DFT results

1. brookite TiO2 (Pbca), +1.5% biaxial strain in the (100) plane: GGA-PBE volume 11.1 Å³ per atom [experiment: unstrained TiO2 (Pbca): volume 10.72 Å³/atom (diffraction)]
2. SrCo2ZrO6 (P4/mmm), at 6 GPa: PET-MAD-S 1.6 (machine-learned potential) volume 9.8 Å³ per atom
3. K2FeS2O6 (C2/m): PBE+U volume 14.6 Å³ per atom
4. ordered Sn0.5Si0.5O2 (P2_1): r²SCAN volume 17.4 Å³ per atom
5. InCu3O2 (P2), -1.2% uniaxial strain along [100]: GGA-PBE volume 16.2 Å³ per atom
6. ordered Na0.5Li0.5S (P3m1): PET-OMat-S (machine-learned potential) volume 19.7 Å³ per atom
7. Ga2AlAs3 (Imm2): GFN1-xTB (tight binding) volume 23.2 Å³ per atom
8. ZnAl2GeN4 (Pm): GGA-PBE volume 11.3 Å³ per atom
9. ordered GaP0.4As0.6 (Imm2): GGA-PBEsol volume 21.6 Å³ per atom
10. zinc-blende AlP (F-43m), -0.8% biaxial strain in the (111) plane: GGA-PBEsol volume 20.3 Å³ per atom
11. Ta2NbVO10 (Pm): PET-OMat-S (machine-learned potential) volume 13.9 Å³ per atom
12. Nb: revPBE volume 18.4 Å³ per atom [experiment: volume 18.56 Å³/atom (diffraction)]
13. Cs2Se3 (Cmc21): PET-OMat-S (machine-learned potential) volume 40.9 Å³ per atom [experiment: volume 37.86 Å³/atom (diffraction)]
14. ordered PtGe0.5Si0.5 (Pmc2_1): PET-MAD-S 1.6 (machine-learned potential) volume 15.8 Å³ per atom
15. ordered MnHf0.5Ti0.5O3 (R3): SevenNet-l3i5 (machine-learned potential) volume 11.8 Å³ per atom
16. IrPd3 (P-6m2), at 2 GPa: LDA volume 13.9 Å³ per atom